Computed values

According to r2SCAN+rVV10, against HSE06's band edges, an interstitial P atom (P_i) in orthorhombic Sb4Se3S3 (space group Pmc2_1, #26) has an EC − ED of 0.41 eV, an acceptor ionization energy ΔEA from the valence band edge of 1.08 eV and a trap depth of the deepest defect level, relative to the nearest band edge of 0.65 eV.

At the r2SCAN+rVV10 level, hexagonal ZrNbGa (space group P6_3/mmc, #194) shows a magnetization M of 0.00 Bohr magnetons per atom.

According to r2SCAN+rVV10, stannite copper cadmium germanium selenide (no spin) has a theoretical Eg^dir of 0.17 eV. In experiments on Cu2CdGeSe4 (I-42m), the band gap is 1.29 eV (300 K).

According to r2SCAN, monoclinic K2Ag2SnSe4 (space group P2/c, #13) has an enthalpy of formation of -0.76 eV/atom.

According to r2SCAN+rVV10, monoclinic Cs2WO4 (caesium tungstate) (space group C2/m, #12) has a theoretical bandgap energy of 5.46 eV.

According to r2SCAN, tetragonal Co4Rh (space group I4/m, #87) has a highest magnetic moment on any atom of 2.12 μB, a saturation magnetisation μ_0M_s of 1.77 T, an absolute value of the spin polarization at EF of 67 % and an energy gain of the FM state over the most stable alternative spin configuration of 198 meV per magnetic atom.

At the PBEsol level, rhombohedral KBiTe2 (space group R-3m, #166) shows a crystal density of 5.80 g/cm³ and an E_hull (compound itself excluded from the hull) of -63 meV/atom.

At the r2SCAN level, monoclinic Lu2MoO6 (space group C2/c, #15) shows a particle elongation (Gibbs–Wulff construction) of 1.23, a Wulff shape flatness of 1.1, a percentage of total facet area from the dominant form in the equilibrium morphology of 35 %, a weighted surface energy of the Wulff shape of 0.96 J/m2, a formation energy of a 5 nm nanoparticle of -3.067 eV/atom and a sphericity (Wulff construction) of 0.913.

According to r2SCAN+rVV10, monoclinic CeTe2I2 (space group C2/m, #12) has a bulk elastic modulus of 9 GPa.

According to r2SCAN+rVV10, orthorhombic Mn3FeGe2 (space group Ibam, #72) has a crystal density of 7.06 g/cm³, an E_hull (compound itself excluded from the hull) of 17 meV/atom, an atomisation energy per atom of 4.08 eV/atom and a N(EF) of 0.73 per eV per atom.

According to r2SCAN, Ti5Al2C3 (space group R-3m) has a volume of 13.2 Å³/atom.

According to the study of adsorption in BEEF-vdW (on RPBE's structures), the (001) surface of orthorhombic NaIrB (space group Fmmm, #69) has a σ_BEEF-vdW(ΔE_ads(H)) of 0.16 eV, a BEEF-vdW ensemble spread in ΔE_ads(CO) of 0.21 eV and a σ_BEEF-vdW(ΔE_ads(H) − ΔE_ads(CO)) of 0.30 eV.

According to HSE06, Pb3V2O8 (space group P21/c) has a theoretical Eg^dir of 4.30 eV, a crystal density of 6.82 g/cm³ and an E_hull (compound itself excluded from the hull) of -23 meV/atom.

At the r2SCAN level, Ti(SO3)2 (space group P-3) (no spin) shows a crystal density of 2.73 g/cm³ and an atomisation energy per atom of 4.88 eV/atom.

According to PBEsol, cubic Y3AlN (space group Pm-3m, #221) has a volume of 21.1 Å³/atom.

At the HSEsol level, monoclinic Be8Si8Sb15Se (space group C2, #5) shows a magnetization M of 0.00 Bohr magnetons per atom.